Calculated properties

GGA-PBE gives a Sb_Si center in trigonal ordered Si0.5Ge0.5 [P3m1] (1 in 18) (remark: doubtful) an energy of substitution of 0.8 eV.
GGA-PBEsol predicts that the (10-10) surface of L11 CuNi (5.0 Å film) has an avg. NN distance r_NN of 2.405 Å, a slab thickness between the outermost nuclei of 4.194 Å and a shortest interatomic distance of 2.354 Å.
GGA-PBEsol predicts that the (110) surface of fct CoPt (9.4 Å film) has an electron work function of 5.2 eV.
GGA-PBE predicts that the (11-20) surface of trigonal ordered In0.5Ga0.5P [P3m1] (4.0 Å film) has an electron affinity of 3.7 eV.
GGA-PBEsol predicts that the (010) surface of orthorhombic ordered Hf0.5Ti0.5N [Pmmn] (6.6 Å film) has an avg. NN distance r_NN of 2.109 Å, a slab thickness between the outermost nuclei of 4.521 Å and a shortest interatomic distance of 1.997 Å.
GGA-PBE predicts that In4P2AsSb [Pmm2] (remark: doubtful) has a VRH shear modulus G of 25.50 GPa, a VRH-averaged elastic modulus E of 65.27 GPa, a Poisson's ratio (Voigt–Reuss–Hill average) of 0.280, a Vickers hardness H_V from an empirical formula of 3.850 GPa, a longitudinal sound speed in the polycrystalline material of 4.068 km s⁻¹ and a transverse elastic wave velocity in the polycrystal of 2.250 km s⁻¹.
r2SCAN+D3(BJ) predicts that InS [P63/mmc] has a mean atomic volume of 26 Å^3/atom. Measurements on InS (Pnnm) find a volume of 23.29 Å³/atom (diffraction).
GGA-PBE predicts that a thin film exposing the (110) face of AlTi (about 10 Å thick ({100} on the underlying cubic axes), with Co for the outermost Al) has an avg. NN distance r_NN of 2.614 Å, a thickness between the outermost atoms of 7.871 Å and a first-neighbor distance from a substitutional site to the film's host atoms of 2.482 Å.